* TiTa2N5 in Cmcm: r2SCAN meta-GGA volume 12.5 Å³ per atom
* Hf3Zr2TiC4N2 in No. 51: GGA-PBEsol volume 11.8 Å³ per atom
* Ni2O3 in R-3: r2SCAN meta-GGA volume 8.9 Å³ per atom
* BeZnAsI in No. 9: r²SCAN+rVV10 volume 23.6 Å³ per atom
* KTi9Sn2Bi3 in No. 12: r²SCAN+rVV10 volume 21.5 Å³ per atom
* Zr21Si6C6N22 in No. 166: r2SCAN meta-GGA volume 11.7 Å³ per atom
* Li2CdSiSe4 in Pnma: r2SCAN meta-GGA volume 24.8 Å³ per atom
* Zr2Ta2SnC3Sb in No. 156: r²SCAN+rVV10 volume 16.1 Å³ per atom
* Al4Sn3Ta3S20 in No. 1: r2SCAN meta-GGA volume 23.5 Å³ per atom
* Hf2CuBeAl2 in No. 12: r2SCAN meta-GGA volume 15.4 Å³ per atom
* Ruddlesden-Popper Ba2PbO4 in No. 139: HSE06 hybrid DFT volume 17.6 Å³ per atom; vs experiment: volume 17.44 Å³/atom (diffraction)
* Be2TeO5 in No. 15: r2SCAN meta-GGA volume 9.8 Å³ per atom